According to PBEsol, Hf2ZrMoN4 (space group P3m1) (+3.6% shear strain between [1-100] and [0001]) has an electronic DOS in a window of about ±0.2 eV centered on the Fermi energy of 0.392 states/eV per atom, a total energy per atom referenced to zero strain of 6.922 meV per atom and a shear stress τ of 5.446 GPa.
At the LDA level, MoReSn2S8 (space group Pmm2) (remark: doubtful: it includes the strain energy of another functional's geometry) shows an E_f of -0.4 eV/atom.
At the PBEsol level, Zn2GaAl3O8 (space group Cm) (+2.4% biaxial strain in the (100) plane) (remark: doubtful) shows a harmonic mean of the directional hole effective masses of 1.460 m_e.
According to PBE+U, AgNiGe2O6 (space group C2/c) has an E_f of -1.6 eV/atom.
At the PET-MAD-S 1.6 (machine-learned potential) level, Ca4BiNbS8 (space group C2/m) (remark: without LO-TO splitting) shows a highest-frequency Γ mode without LO–TO splitting of 382 cm^-1.
At the PBE level, CuAu-type In0.5Ga0.5P shows a calculated electronic band gap of 0.7 eV. Measurements on In0.5Ga0.5P (alloy, F-43m) find a band gap of 1.9 eV (295 K).
At the PBEsol level, Ti2SnGeO8 (space group Cmm2) (remark: doubtful) shows a minimum optical phonon frequency ω_min at the Γ point (imaginary modes negative) of -32.29 cm^-1.
According to PET-OMat-S (machine-learned potential), PtPd2NiSi2 (space group P-4m2) (under biaxial strain of -0.75% in the (100) plane) has a total energy per atom referenced to zero strain of 1.140 meV per atom and an avg. in-plane stress (+ = tension) of -1.629 GPa.